KScO₂ (space group R3̄m), biaxial ε_∥ = +1.6%, (0001) plane by MACE-MPA-0 (machine-learned potential) (remark: without LO-TO splitting) => top optical phonon 487 cm⁻¹
In2SbP (space group P-4m2) by SevenNet-l3i5 (machine-learned potential) (remark: without LO-TO splitting) => top optical phonon 303 cm⁻¹
HfZrTaN₃ (space group P3m1) by SevenNet-l3i5 (machine-learned potential) (remark: without LO-TO splitting) => top optical phonon 501 cm⁻¹
elpasolite Cs₂LiLuCl₆ by WC (remark: without LO-TO splitting) => top optical phonon 287 cm⁻¹
HfMoN₂ (space group P3̄m1) by RPBE (remark: without LO-TO splitting) => top optical phonon 515 cm⁻¹
ordered PbS₀.₅Se₀.₅ (space group P4/mmm), +2% [001] uniaxial strain by PBEsol (remark: without LO-TO splitting) => top optical phonon 90 cm⁻¹
B4 magnesium oxide by PBEsol (remark: without LO-TO splitting) => top optical phonon 526 cm⁻¹ [expt.: MgO (rocksalt, Fm-3m): highest zone-centre phonon = 396 cm⁻¹ (single crystal, 300 K, infrared spectroscopic ellipsometry)]
In₂Ga₃AlSb₆ (space group P3m1) by SevenNet-0+D3(BJ) (machine-learned potential) (remark: without LO-TO splitting) => top optical phonon 288 cm⁻¹
TlI (thallium iodide), isolated sheet by SevenNet-0 (machine-learned potential) (remark: without LO-TO splitting) => top optical phonon 76 cm⁻¹
Ca2AsH (space group P4/mmm) by PBE (remark: without LO-TO splitting) => top optical phonon 794 cm⁻¹
Li8PbO6 (space group R-3), +4.5% shear strain between [1-100] and [0001] by PBEsol (remark: without LO-TO splitting) => top optical phonon 627 cm⁻¹
HfNiGe (space group P4/nmm) by MACE-MPA-0 (machine-learned potential) (remark: without LO-TO splitting) => top optical phonon 226 cm⁻¹
CdCoS₂ (space group R3m) by PET-OMat-S (machine-learned potential) (remark: without LO-TO splitting) => top optical phonon 326 cm⁻¹
monoclinic sodium carbonate by r²SCAN (remark: without LO-TO splitting) => top optical phonon 1458 cm⁻¹ [expt.: Na2CO3 (C2/m): highest zone-centre phonon = 1425 cm⁻¹ (film, 80 K, infrared absorption)]
ferroelectric lithium niobate (space group R3c) by SevenNet-0+D3(BJ) (machine-learned potential) (remark: without LO-TO splitting) => top optical phonon 847 cm⁻¹ [expt.: LiNbO3 (R-3): highest zone-centre phonon = 738 cm⁻¹ (powder, Raman scattering)]
K₃ClI₂ (space group P3̄m1), biaxial ε_∥ = +1.2%, (112̄0) plane by PBEsol (remark: without LO-TO splitting) => top optical phonon 149 cm⁻¹